First-principles data

Within HISS, a (010) slab of AcLaS₄ (thickness ≈ 8 Å, indices referred to the ordered cell) is found to have a calculated direct band gap of 3.023 eV.
Within DFT (LDA), the (100) facet of tetragonal K₂NaSbO₄ in I-4 (t_film = 6.1 Å) is found to have a calculated direct band gap of 2.866 eV.
The (001) facet of orthorhombic TlI₃ in Pnma (t_film = 4.8 Å) was studied in WC, where its calculated direct band gap equals 1.945 eV.
Within HISS+SOC, tetragonal Fr₂VOF₅ in I4mm is found to have a calculated direct band gap of 5.641 eV.
Within DFT-PBEsol, the (010) surface of In3GaPAs3 in Cm (8.4 Å film) is found to have a calculated direct band gap of 1.058 eV.
monoclinic Rb₂MoO₂S₂ in C2/c was studied in MGGAC, where its calculated direct band gap equals 2.969 eV.
Within HISS, the (001) facet of tetragonal Ag₄TeO₅ in I4/m (t_film = 5.9 Å) is found to have a calculated direct band gap of 1.996 eV.
A sheet of Ga6Se5S in Cm (1 layer) was studied in HSE06+D3(BJ), where its calculated direct band gap equals 3.050 eV.
The (100) facet of tetragonal InAl₂NP₂ in I-4m2 (t_film = 9.4 Å) was studied in HISS, where its calculated direct band gap equals 1.586 eV.
trigonal ScTeI in P3m1 was studied in r2SCAN-L, where its calculated direct band gap equals 1.885 eV.
The (001) facet of scheelite-type CaMoO₄ (t_film = 5.7 Å) was studied in rev-vdW-DF2, where its calculated direct band gap equals 3.621 eV. Experimentally, bulk CaMoO4 (tetragonal scheelite, I41/a) has a band gap of 3.79 eV (powder, UV-vis diffuse reflectance).
The (100) facet of monoclinic Na₂ZnPH in P2₁/m (t_film = 17.9 Å) was studied in HISS, where its calculated direct band gap equals 1.816 eV.
The (010) facet of monoclinic MgBe₂Se₃ in Cc (t_film = 17.3 Å) was studied in hybrid DFT (HSE06), where its calculated direct band gap equals 3.703 eV.
The (100) facet of orthorhombic Sr₂CdPAs in Cmc2₁ (t_film = 8.7 Å) was studied in DFT (r2SCAN), where its calculated direct band gap equals 0.766 eV.
The (001) facet of monoclinic AlNbO₄ in C2/m (t_film = 18.5 Å) was studied in HSE06@PBE, where its calculated direct band gap equals 5.375 eV.
Within sX-LDA, a (010) slab of HgGa₂Se₂ (thickness ≈ 9 Å, indexed as {11-20} in the underlying hexagonal cell) is found to have a calculated direct band gap of 1.002 eV.